Computed values

HSE gives C16H12F3NO3 in No. 2 a theoretical direct gap Eg^dir of 2.93 eV and a theoretical band gap including spin-orbit coupling of 2.93 eV. r2SCAN+U gives Sr2Ti2O5 in No. 9 a theoretical direct gap Eg^dir of 0.75 eV. r2SCAN+U+rVV10 gives K3AgCo2Br8 in No. 164 a theoretical direct gap Eg^dir of 2.52 eV. HSE gives Sr2VN3 in No. 15 a theoretical direct gap Eg^dir of 2.55 eV and a theoretical band gap including spin-orbit coupling of 2.55 eV. r²SCAN gives Sr7SnN6 in No. 60 a theoretical direct gap Eg^dir of 1.50 eV and a theoretical band gap including spin-orbit coupling of 1.45 eV. HSE predicts that Ac2SnI2 in No. 166 has a theoretical direct gap Eg^dir of 0.85 eV, a theoretical band gap including spin-orbit coupling of 0.57 eV and a theoretical smallest direct gap including spin–orbit coupling (SOC) of 0.80 eV. HSE predicts that Rb2PdCl4 in No. 123 has a theoretical direct gap Eg^dir of 3.24 eV and a theoretical band gap including spin-orbit coupling of 3.16 eV. HSE predicts that 4H-BaMnO3 in P63/mmc has a theoretical direct gap Eg^dir of 3.38 eV. HSE gives YRhF7 in No. 14 a theoretical direct gap Eg^dir of 2.34 eV. r²SCAN gives BaAu2F12 in No. 215 a theoretical direct gap Eg^dir of 1.95 eV and a theoretical band gap including spin-orbit coupling of 1.77 eV. HSE gives Cs4NpO5 in I4 a theoretical direct gap Eg^dir of 3.65 eV. HSE predicts that PdSnS3 in No. 12 has a theoretical direct gap Eg^dir of 2.34 eV, a theoretical band gap including spin-orbit coupling of 1.97 eV and a theoretical smallest direct gap including spin–orbit coupling (SOC) of 2.34 eV. HSE predicts that CaIn2P2 in No. 166 has a theoretical direct gap Eg^dir of 1.26 eV and a theoretical band gap including spin-orbit coupling of 1.13 eV. HSE predicts that CaZnGe2N4 in I-4 has a theoretical direct gap Eg^dir of 3.08 eV and a theoretical band gap including spin-orbit coupling of 3.09 eV. HSE gives CaCo2F6 in No. 162 a theoretical direct gap Eg^dir of 5.07 eV. HSE gives KPN2 in No. 122 a theoretical direct gap Eg^dir of 5.27 eV and a theoretical band gap including spin-orbit coupling of 5.26 eV. HSE gives cubic perovskite CsCdCl3 a theoretical direct gap Eg^dir of 3.83 eV and a theoretical band gap including spin-orbit coupling of 3.17 eV. In experiments on CsCdCl3 (P63/mmc), the optical gap is 4.75 eV (optical absorption). HSE predicts that CeBr3Cl in No. 12 has a theoretical direct gap Eg^dir of 1.92 eV, a theoretical band gap including spin-orbit coupling of 1.77 eV and a theoretical smallest direct gap including spin–orbit coupling (SOC) of 1.80 eV. HSE gives Rb2NbPdS4 in No. 70 a theoretical direct gap Eg^dir of 1.24 eV. HSE gives TeBr4 in No. 15 a theoretical direct gap Eg^dir of 2.99 eV, a theoretical band gap including spin-orbit coupling of 2.63 eV and a theoretical smallest direct gap including spin–orbit coupling (SOC) of 2.79 eV. HSE predicts that Tutton salt Rb2Cu(SO4)2·6H2O has a theoretical direct gap Eg^dir of 4.54 eV. HSE predicts that ordered HfSe0.5S1.5 in No. 164 has a theoretical direct gap Eg^dir of 1.67 eV, a theoretical band gap including spin-orbit coupling of 1.44 eV and a theoretical smallest direct gap including spin–orbit coupling (SOC) of 1.54 eV. r2SCAN+U+rVV10 predicts that HgMnBr3 in C2/m has a theoretical direct gap Eg^dir of 2.54 eV and a theoretical band gap including spin-orbit coupling of 2.51 eV. GW (G₀W₀@r2SCAN) gives ordered Mg0.5Hg0.5Te in No. 160 a theoretical direct gap Eg^dir of 1.19 eV, a quasiparticle renormalization factor Z at the VBM of 0.74, a QP renormalization factor Z_CBM of 0.76, a theoretical band gap including spin-orbit coupling of 0.96 eV and a theoretical smallest direct gap including spin–orbit coupling (SOC) of 0.96 eV.